| crystal | symmetry | system | measured | functional | remark | result |
|---|---|---|---|---|---|---|
| Zr3Ta2WC6 | P1 | neutral Zr vacancy (site 2 of 3), 36-atom cell, from the pure elements | - | hybrid DFT (HSE06) | doubtful: it includes the strain energy of another functional's geometry | defect formation energy 6.17 eV |
| MgY$_{3}$Co$_{8}$ | R3m | v$_{Y}^{0}$ defect (next to 12 Co, 3 Mg and 1 Y), 36 atoms per supercell, pure elements as reference | - | MACE-MPA-0 (machine-learned potential) | - | defect formation energy 2.30 eV |
| TiIrGe | P-62m | - | TiIrGe (Pnma): band gap 0 eV (a metal, no gap) | vdW-DF-cx | - | calculated band gap 0.00 eV |
| HfFe$_{4}$Ge$_{6}$ | I-42m | (001) surface plane, slab thickness = 4.3 Å | - | DFT (r2SCAN) | - | mean distance to the nearest neighbour 2.491 Å; distance between the film's outermost nuclei 3.281 Å; shortest distance between two atoms 2.358 Å |
| ZrTiFe2 | P4/mmm | - | - | DFT-PBEsol | without LO-TO splitting | top optical phonon 340 cm⁻¹ |
| BaCuBi | I41md | (110) surface, 6.6 Å film | - | hybrid DFT (HSE06) | - | calculated band gap 0.90 eV |
| Ni$_{5}$Cu | P-6m2 | (11-20) surface plane, slab thickness = 4.9 Å | - | DFT (r2SCAN) | - | net moment 0.66 μB per atom |
| Ti$_{3}$Co$_{2}$Cu | P4/mmm | (110) surface plane, slab thickness = 6.3 Å | - | DFT (LDA) | doubtful: it includes the strain energy of another functional's geometry | surface energy 2.29 J/m² |
| La$_{2}$Al$_{2}$Ge | Cmcm | v$_{Al}^{0}$ defect (next to 1 Al and 2 Ge), 30 atoms per supercell, pure elements as reference | - | DFT-PBEsol | - | defect formation energy 1.72 eV |
| In$_{2}$Ga$_{2}$N$_{3}$As | Cm | v$_{In}^{0}$ defect (next to 2 N), 32 atoms per supercell, pure elements as reference | - | DFT (r2SCAN) | - | defect formation energy 0.63 eV |
| ScPb2BiO6 | P21/c | - | - | DFT (r2SCAN) | - | calculated widest gap near the Fermi level 1.647 eV; calculated gap between filled and empty levels 1.647 eV |
| HfCu$_{2}$Si$_{2}$ | I4/mmm | - | - | PET-MAD-S 1.6 (machine-learned potential) | - | lowest optical phonon at the zone centre (negative if imaginary) 133.7 cm⁻¹ |
| HRhS$_{2}$ | Pmn2$_{1}$ | atomically thin sheet, 2-layer | - | rVV10 | - | ionization potential 5.53 eV |
| Ti3Fe5RuSiGe2 | Cm | - | - | PET-OMat-S+D3(BJ) (machine-learned potential) | - | volume 11.9 Å³ per atom |
| Ba$_{2}$Se$_{3}$ | Cmc2$_{1}$ | Cs$_{Ba}$ defect, site fraction 1/12 | - | r²SCANh | - | calculated widest gap near the Fermi level 1.221 eV; calculated gap between filled and empty levels 0.512 eV; net spin moment of the cell 1 μB; largest spin moment on one atom 0.203 μB |
| SrMnIrP$_{2}$ | I-4m2 | (100) surface plane, slab thickness = 7.9 Å | - | DFT (r2SCAN) | - | density of states within about 0.2 eV of the Fermi level 0.501 states/eV per atom; spin polarisation near the Fermi level -30.17 %; largest spin moment on one atom 3.112 μB |
| Mg$_{2}$SeTe | Cm | In$_{Mg}$ defect (site 4 of 4), site fraction 1/16 | - | DFT (r2SCAN) | - | net spin moment of the cell 1 μB; largest spin moment on one atom 0.252 μB |
| Li$_{2}$TlAsS$_{4}$ | I-42m | Hg$_{Li}$ defect, site fraction 1/8 | - | DFT (r2SCAN) | - | lattice constant a 6.695 Å; lattice constant c 8.262 Å; mean distance from the doped site to its 4 nearest neighbours 2.851 Å; change in volume per atom 2.072 % |
| W2S3Se | P1 | Cl substituting for S (site 2 of 3), 1 in 18 | - | rVV10 | - | substitution energy 1.45 eV |
| MgLa$_{2}$Pd$_{3}$As$_{4}$ | P-4m2 | Cd$_{Mg}$ defect, site fraction 1/4 | - | OFR2 | - | density of states within about 0.4 eV of the Fermi level 0.349 states/eV per atom |
| PbBAsO$_{5}$ | P3$_{1}$ | v$_{O}^{0}$ defect (site 2 of 5), 24-site supercell | - | DFT (r2SCAN) | - | calculated widest gap near the Fermi level 3.301 eV; calculated gap between filled and empty levels 3.301 eV |
| Mg$_{5}$CdS$_{6}$ | C2/m | (010) surface plane, slab thickness = 16.6 Å | - | r²SCAN+rVV10+SOC | - | calculated band gap 1.96 eV |
| Mg$_{8}$Ag$_{2}$In | Imm2 | (010) surface plane, slab thickness = 21.3 Å | - | DFT (r2SCAN) | - | mean distance to the nearest neighbour 2.854 Å; distance between the film's outermost nuclei 19.69 Å; shortest distance between two atoms 2.716 Å |
| CsIF | I4/mmm | (110) surface plane, slab thickness = 12.3 Å | - | hybrid DFT (HSE06) | - | electron affinity 2.60 eV |